Q: What does PBEsol give for CaSF6 (C2)?
A: The density is 2.719 g/cm3, the mean nearest-neighbour (NN) spacing is 1.855 Å and the lattice parameter along the a axis is 5.902 Å.

Q: What does r2SCAN give for NiAu2CuSn2 (Immm) (remark: without LO-TO splitting)?
A: The top zone-centre optical mode is 187 cm⁻¹.

Q: What does LDA give for H4NF (P-43m)?
A: The mean atomic volume is 5.3 Å3/atom.
Measurements on H4NF (P63mc) find a volume of 10.17 Å³/atom (diffraction).

Task: estimate the HISS result for Ti2CoRuPt2Al2 (C222) (remark: doubtful: the cell and its end members may not have kept one structure).
Answer: energy of mixing ΔE_mix (reference states: TiCoPtAl and TiRuPtAl, both in space group I-4m2) -147.9 meV per atom

Task: estimate the LDA (VWN) result for Ni2Co3Pd (P-6m2).
Answer: mean density of states in a window of roughly ±0.2 eV centred on EF 1.102 states/eV per atom, near-EF spin polarization -69.62 % and maximum site-projected spin moment 1.784 μB

Q: What does r2SCAN give for B3GaN4 (P3m1)?
A: The mean atomic volume is 7.2 Å3/atom.

Q: What does PBE0 give for W2SO5 (P4mm) ((110) in-plane biaxial strain of +0.5%)?
A: The mean atomic volume is 19.3 Å3/atom.

Q: What does HSE06 give for Ni2Sn (Pmmn)?
A: The mean density of states in a window of roughly ±0.2 eV centred on EF is 0.265 states/eV per atom.

Q: What does r2SCAN give for Zr3Sn (Pm-3m)?
A: The mean atomic volume is 22.3 Å3/atom.
In experiments on Zr3Sn (Pm-3n), the volume is 22.31 Å³/atom (diffraction).

Task: estimate the PBEsol result for Ni2CuZn (C2/m).
Answer: lowest optical phonon frequency at Γ (imaginary shown as negative) 132.5 cm⁻¹

Q: What does PBEsol give for Mg4Au4Al3Ga (P-43m)?
A: The mean density of states in a window of roughly ±0.4 eV centred on EF is 0.382 states/eV per atom.

Q: What does r2SCAN give for MgCdSi2As4 (I-4)?
A: The static relative permittivity is 12.2.

Q: What does HSE06 give for ZrTaNb2 (Fm-3m)?
A: The mean density of states in a window of roughly ±0.2 eV centred on EF is 1.281 states/eV per atom and the Fermi velocity averaged over the Fermi surface is 5.504 10⁵ m/s.

Task: estimate the BEEF-vdW result for Au2Br3Cl (Pm) (at 4 GPa).
Answer: calculated band gap 0.00 eV

Q: What does PET-MAD-S 1.6 (machine-learned potential) give for PbHg2ZnSe4 (Pm)?
A: The formation energy per atom is -0.42 eV per atom.

Task: estimate the rVV10 result for Sc2O2ClBr (Pmm2).
Answer: mean atomic volume 19.6 Å3/atom

Task: estimate the PBEsol result for MgY2Cu (P4/mmm).
Answer: θD from elastic constants 259.6 K

Q: What does SevenNet-0 (machine-learned potential) give for Ta3VWCr (Imm2)?
A: The formation energy per atom is -0.06 eV per atom.

Q: What does vdW-DF-cx give for sulfuryl dichloride (Fdd2) (at 6 GPa)?
A: The lowest optical phonon frequency at Γ (imaginary shown as negative) is -78.12 cm⁻¹.

Q: What does PET-MAD-S 1.6 (machine-learned potential) give for Li2BrClF8 (P-4) (remark: doubtful: it relaxed to a cell whose proportions differ from the given one's by over 8%)?
A: The θD from elastic constants is 247.5 K.

Q: What does PBEsol give for Ga2AlNP2 (P3m1) ((0001) in-plane biaxial strain of +3%)?
A: The energy difference ΔE with respect to the unstrained lattice is 18.13 meV per atom and the mean in-plane stress σ∥ (positive = tensile) is 5.471 GPa.

Q: What does PBEsol give for α-LiFeO2-type lithium indate (remark: without LO-TO splitting)?
A: The top zone-centre optical mode is 543 cm⁻¹.

Task: estimate the PBEsol result for Nb2W5 (R-3m).
Answer: second-order elastic constant C33 428.7 GPa, second-order elastic constant C44 138.1 GPa, Poisson's ratio (Hill) 0.305, vL (polycrystal) 5.261 km s⁻¹, polycrystalline shear wave velocity 2.787 km s⁻¹ and θD from elastic constants 367.3 K

Task: estimate the rVV10 result for Hf2Ti2Se3S5 (P1).
Answer: bulk elastic modulus 38 GPa

Task: estimate the N12 result for Ti3Fe2Zn (P4/mmm).
Answer: calculated band gap 0.00 eV

Q: What does PBEsol give for ZrSe (Cmcm)?
A: The mean density of states in a window of roughly ±0.4 eV centred on EF is 0.373 states/eV per atom and the energy relative to the P-6m2 phase is 62.31 meV per atom.

Q: What does PBEsol give for 4H-germanium (initial space group P63/mmc)?
A: The ΔE vs. the cubic diamond phase is 11.66 meV per atom.

Task: estimate the LDA (VWN) result for ZrNi2Si2 (I4/mmm).
Answer: mean density of states in a window of roughly ±0.2 eV centred on EF 0.578 states/eV per atom

Q: What does PBEsol give for TaNb3Pt4 (Fmm2)?
A: The bulk elastic modulus is 258 GPa.

Task: estimate the PET-OMAD-S+D3(BJ) (machine-learned potential) result for CaMgAsCl (R-3m).
Answer: Hill shear modulus 23.29 GPa, isotropic Young's modulus in the Voigt–Reuss–Hill (VRH) scheme 59.20 GPa, second-order elastic constant C11 89.00 GPa, second-order elastic constant C12 40.30 GPa, second-order elastic constant C13 34.82 GPa and second-order elastic constant C33 37.93 GPa

Task: estimate the r2SCAN result for Cs3F2Br (P-3m1) (remark: without LO-TO splitting).
Answer: top zone-centre optical mode 199 cm⁻¹

Task: estimate the LDA result for Re4S4Te3Se (R3m) ((0001) in-plane biaxial strain of -0.5%).
Answer: mean density of states in a window of roughly ±0.4 eV centred on EF 0.233 states/eV per atom, energy difference ΔE with respect to the unstrained lattice 0.538 meV per atom and mean in-plane stress σ∥ (positive = tensile) -1.066 GPa